Computed values

When Ba2BiSbS6 (C2/m) is calculated with PBE, the formation enthalpy is -0.93 eV atom⁻¹. We ran PET-OMAD-S (machine-learned potential) on TaNb2WGe4 (R3m) and found that its K0 is 145 GPa. We ran PBE on O3-NaVS2 (keeping the NaCrS2 lattice) and found that its electronic DOS in a window of about ±0.2 eV centered on the Fermi energy is 1.027 states/eV per atom, its average vF is 0.814 10⁵ m/s, its spin polarisation in the vicinity of the Fermi level is 99.93 % and its largest local spin magnetic moment μ_spin is 1.787 Bohr magnetons. We ran RPBE on CuZr (Cmcm) (remark: doubtful: it includes the strain energy of another functional's geometry) and found that its formation enthalpy is -0.14 eV atom⁻¹. We ran LDA (VWN) on Mn3AsC (Pm-3m) (remark: not the ground state) and found that its electronic DOS in a window of about ±0.2 eV centered on the Fermi energy is 0.989 states/eV per atom, its spin polarisation in the vicinity of the Fermi level is -10.93 % and its largest local spin magnetic moment μ_spin is 0.864 Bohr magnetons. When GeSiP2 (P3m1) is calculated with PET-OMat-S+D3(BJ) (machine-learned potential), the volume per atom is 22.8 Å³ per atom. When WMoS2Te2 (P-6m2) (+0.8% (0001) biaxial strain) is calculated with rVV10, the (0001) out-of-plane strain is -0.410 %. We ran PW91 on NaFeAs (P4/nmm) (-3% (001) biaxial strain) and found that its largest local spin magnetic moment μ_spin is 1.562 Bohr magnetons. As measured, unstrained NaFeAs (P4/nmm) has an ordered moment of 0.28 μB (powder, for Fe, 23Na NMR lineshape at low temperature). We ran PBEsol on YSc2InN4 (P2/m) (+3.6% biaxial strain in the (001) plane, other dimensions held) and found that its theoretical minimum vertical band gap is 0.689 eV. We ran PBE on Hf2ZrTiO8 (P-42m) (remark: doubtful: it includes the strain energy of another functional's geometry) and found that its formation enthalpy is -3.30 eV atom⁻¹. We ran r²SCAN on AgGaMnO4 (Cmcm) and found that its magnetic moment per atom is 0.43 μ_B/atom. When ThCr2Si2-type LaPd2As2 is calculated with PBE, the formation enthalpy is -0.91 eV atom⁻¹. We ran GFN1-xTB (tight binding) on Al2PAs (R3m) (+1.2% (0001) biaxial strain) and found that its E(ε) − E(0) is 2.722 meV atom⁻¹ and its mean biaxial stress (tension positive) is 1.654 GPa. We ran r²SCAN on NaScTe2 (I4/mcm) (under an applied pressure of 1 GPa) and found that its unit-cell parameter a is 8.126 angstrom, its unit cell dimension c is 7.386 angstrom, its density is 4.401 g cm⁻³, its mean distance to the closest neighbouring atom is 2.978 angstrom and its ⟨d⟩ from the Sc site to its 4 NNs is 2.804 angstrom. When CdZnSSe (Pmm2) is calculated with PBEsol, the volume per atom is 23.5 Å³ per atom. When Li4TaIr3O8 (R-3m) is calculated with PBEsol, the theoretical Eg is 0.00 eV. We ran rSCAN on a sheet of ZrTiSe4 (+2% biaxial strain in its plane) and found that its ionization energy is 5.62 eV. We ran PBEsol on FeCoMnNi (Pmmm) and found that its lowest zone-center optical phonon frequency (negative if imaginary) is 214.7 cm-1. We ran SevenNet-0 (machine-learned potential) on NiGeAs (F-43m) and found that its lowest zone-center optical phonon frequency (negative if imaginary) is 100.2 cm-1. We ran PBE on WMo3S8 (P-6m2) and found that its directionally averaged hole effective mass (harmonic mean) is 0.790 m_e. When Cu2InAlO4 (P-3m1) is calculated with SevenNet-l3i5+D3(BJ) (machine-learned potential), the G_VRH is 48.62 GPa, the VRH-averaged elastic modulus E is 131.7 GPa, the C11 is 195.8 GPa, the C12 is 91.93 GPa, the C13 is 103.6 GPa and the C33 is 471.8 GPa. We ran optB86b-vdW on NbWS3Se (P3m1) (-1% [11-20] uniaxial strain) and found that its theoretical Eg is 0.00 eV. When LiDy4ReCd2 (R-3m) is calculated with SevenNet-l3i5 (machine-learned potential), the volume per atom is 24.6 Å³ per atom. We ran r²SCAN on anhydrite (CaSO4) (Cmcm) (+0.8% uniaxial strain along [100]) and found that its unit-cell parameter a is 7.054 angstrom, its lattice parameter b is 6.197 angstrom, its unit cell dimension c is 7.007 angstrom, its density is 2.952 g cm⁻³, its mean distance to the closest neighbouring atom is 1.621 angstrom and its minimum distance from S to its nearest neighbors is 1.475 angstrom. Measurements on CaSO4 (Cmcm) find a = 6.995, b = 6.245, c = 6.993 Å (diffraction, on the paper's own axes). Measurements on unstrained CaSO4 (anhydrite, Cmcm) find a density of 2.963 g/cm³ (calculated from X-ray cell). We ran PBEsol on BaSnZr2O6 (P4/mmm) and found that its lowest zone-center optical phonon frequency (negative if imaginary) is -145.4 cm-1. When rocksalt TaC (+3% [001] uniaxial strain) is calculated with PBEsol (remark: doubtful), the E(ε) − E(0) is 22.23 meV atom⁻¹. When HfTi3Si4 (Pmmm) (+3% biaxial strain in the (010) plane) is calculated with PBE, the E(ε) − E(0) is 14.45 meV atom⁻¹ and the mean biaxial stress (tension positive) is 3.980 GPa. We ran PBEsol on Ga6P5As (P-4m2) and found that its unit-cell parameter a is 3.870 angstrom, its unit cell dimension c is 16.41 angstrom, its density is 4.379 g cm⁻³ and its mean distance to the closest neighbouring atom is 2.364 angstrom. We ran rev-vdW-DF2 on 2H-WSe2 (-0.75% (0001) biaxial strain) and found that its me* is 0.46 m_e. When PbSnTi2O6 (P4/mmm) is calculated with LDA, the volume per atom is 11.7 Å³ per atom. When MnCoNi (P3m1) (+3% (0001) biaxial strain) is calculated with PBEsol (remark: doubtful), the E(ε) − E(0) is 29.80 meV atom⁻¹. We ran r²SCAN+D3(BJ)-ATM on SrCaZrTiO6 (P-42c) (-1% [001] uniaxial strain) and found that its theoretical Eg is 3.23 eV.